{"formula": "Pb2SiGe3", "sg": "Cm", "case": "at 6 GPa", "xc": "PBEsol", "volume [Å³ per atom]": 25.1}
{"formula": "ordered SnS0.2Se0.4Te0.4", "sg": "R3m", "xc": "r²SCAN", "volume [Å³ per atom]": 29.2}
{"formula": "TiNbWAl", "sg": "P4mm", "xc": "BEEF-vdW", "volume [Å³ per atom]": 16.6}
{"formula": "LiYRhBi", "sg": "F-43m", "xc": "PBEsol", "volume [Å³ per atom]": 18.7}
{"formula": "LaMo2Si2C", "sg": "P4/mmm", "case": "under uniaxial strain of +2.4% in the [110] direction", "xc": "r²SCAN", "volume [Å³ per atom]": 16.6}
{"formula": "BaPt2As", "sg": "I-42d", "case": "under 1.5 GPa", "xc": "PET-OMat-S (machine-learned potential)", "volume [Å³ per atom]": 27.9}
{"formula": "BeHgCdS3", "sg": "Imm2", "xc": "r²SCAN", "volume [Å³ per atom]": 21.4}
{"formula": "LaCu2InO4", "sg": "P-3m1", "case": "under biaxial strain of +3% in the (0001) plane", "xc": "OFR2", "volume [Å³ per atom]": 16.4}
{"formula": "NbNi6Sn", "sg": "P4/mmm", "xc": "BEEF-vdW", "volume [Å³ per atom]": 12.9}
{"formula": "BiSbSeTe2", "sg": "R-3m", "xc": "r2SCAN+rVV10", "volume [Å³ per atom]": 32.0}
{"formula": "SrRhNi", "sg": "Imma", "xc": "r²SCAN", "volume [Å³ per atom]": 17.7}
{"formula": "Sc4IrZn3", "sg": "P4/mmm", "xc": "HSE06", "volume [Å³ per atom]": 18.1}
{"formula": "B11 TiAg", "xc": "r²SCAN", "volume [Å³ per atom]": 17.1, "measured": "TiAg (P4/mmm): volume = 17.17 Å³/atom (diffraction)"}
{"formula": "La3TaO7", "sg": "C2221", "xc": "r²SCAN", "volume [Å³ per atom]": 15.2}
{"formula": "Ti8Hg", "sg": "I4/mmm", "xc": "PET-MAD-S 1.6 (machine-learned potential)", "volume [Å³ per atom]": 17.5}
{"formula": "Hf4Ru", "sg": "I4/m", "case": "under 6 GPa", "xc": "PBEsol", "volume [Å³ per atom]": 18.6}